Simulation summary

Crystal  Space group  Case  Functional  Remark  Volume [Å³/atom]  lab value
FePdPtTa  I-4m2  -  DFT-r2SCAN  -  15  -
Ag2CaGeS4  I222  -  PET-OMat-S (machine-learned potential)  -  23  -
Heusler Co2FeSi  -  under uniaxial strain of -3.6% in the [001] direction  MACE-MPA-0 (machine-learned potential)  -  11  -
Si4TiW  F222  -  rev-vdW-DF2  -  14  -
LiNi2  P-3m1  -  DFT-r2SCAN  -  11  -
Cs2F6Pd  Fm-3m  -  DFT-r2SCAN  -  20  volume = 20.25 Å³/atom (diffraction)
Al3Ni2W  P4/mmm  -  optB88-vdW  -  13  -
BiFTe  P3m1  under uniaxial strain of +1.6% in the [11-20] direction  SevenNet-0+D3(BJ) (machine-learned potential)  doubtful: it relaxed to a cell whose proportions differ from the given one's by over 8%  25  -
Cs3I5In2  C2/m  -  DFT-r2SCAN  -  52  -
AlIn2N4Sc  R-3m  biaxially strained by +2.4% in the (0001) plane  DFT-PBEsol  -  12  -
Cd5MgS4Te2  Pmm2  -  DFT-r2SCAN  -  28  -
Br3I  P-1  at p = 2 GPa  r²SCAN+D3(BJ)-ATM  -  31  -
B2Co3Y  P6/mmm  at p = 15 GPa  HSEsol  -  10  B2Co3Y (P6/mmm) at ambient pressure: volume = 11.11 Å³/atom (diffraction)
2H-CuO2Y  -  under uniaxial strain of +0.8% in the [0001] direction  PET-OMat-S (machine-learned potential)  -  16  -
Cs2HfCl6  Fm-3m  -  DFT-PBEsol  -  31  -
AlInP2  P-4m2  biaxially strained by +1.5% in the (100) plane  DFT-r2SCAN  -  23  -
Ni5Pt  P-6m2  biaxially strained by -0.75% in the (0001) plane  DFT-PBEsol  -  11  -
Cd3ZnS2Se2  P3m1  -  Stillinger-Weber (force field)  -  25  -
CaF6Re  R-3  -  DFT-r2SCAN  -  19  -
SrMgIn4Pd2  Immm  -  SG4  -  23  -
CHf2N4  P-3m1  -  BEEF-vdW  -  12  -
InLaMgSr  P4mm  -  LAK  -  35  -
LaPt2Al2  I4/mmm  -  MS-PBEl  -  20  -
zirconium nickel stannide  P63mc  -  DFT-r2SCAN  -  18  ZrNiSn (F-43m): volume = 18.91 Å³/atom (diffraction)